First-principles data

1. cubic Ba2BiTaO6, -1% uniaxial strain along [001]: DFT-PBE atomic volume 16.2 A^3/atom
2. RuSi (space group Fm-3m): DFT-PBE atomic volume 14.6 A^3/atom
3. B4NP2As (space group Amm2), at 12 GPa: GFN1-xTB (tight binding) atomic volume 10.2 A^3/atom
4. TiO2 (space group Fd-3m): revPBE atomic volume 24.9 A^3/atom; vs measured: TiO2 (P42/mnm): volume = 10.41 Å³/atom (diffraction)
5. delta-TiN, +1% uniaxial strain along [001]: DFT (LDA) atomic volume 9.1 A^3/atom; vs measured: unstrained TiN (Fm-3m): volume = 9.51 Å³/atom (diffraction)
6. ZnV2O6 (space group C2/m), +2.4% biaxial strain in the (100) plane: DFT-PBE (remark: doubtful: this method may have relaxed the cell to another structure than the given one) atomic volume 13.9 A^3/atom; vs measured: unstrained ZnV2O6 (C2): volume = 11.07 Å³/atom (diffraction)
7. In2Ga2SSe3 (space group P3m1), at 0.5 GPa: PBE+D3(BJ) atomic volume 25.6 A^3/atom
8. Sr2HfPbO6 (space group Fm-3m): DFT-PBE atomic volume 14.9 A^3/atom
9. Mg2ZnO3 (space group Pmmm), at 1.5 GPa: vdW-DF-C09 atomic volume 9.5 A^3/atom
10. PdNiGe2 (space group Pmn2_1): DFT-PBEsol atomic volume 14.5 A^3/atom
11. GeSe2 (space group P-3m1): rVV10 atomic volume 23.6 A^3/atom
12. TaWCrC (space group P-6m2): DFT-PBE atomic volume 13.1 A^3/atom
13. SnSi7C8 (space group Pm): DFT-PBE atomic volume 11.2 A^3/atom
14. Sc4InN5 (space group I4/mmm), +2% uniaxial strain along [110]: DFT-PBEsol atomic volume 11.6 A^3/atom
15. WMoO5 (space group I4mm): DFT-PBEsol atomic volume 17.6 A^3/atom
16. ordered Ge0.375Sn0.375Si0.25 (space group Cm), at 4.5 GPa: PET-OMat-S (machine-learned potential) atomic volume 26.7 A^3/atom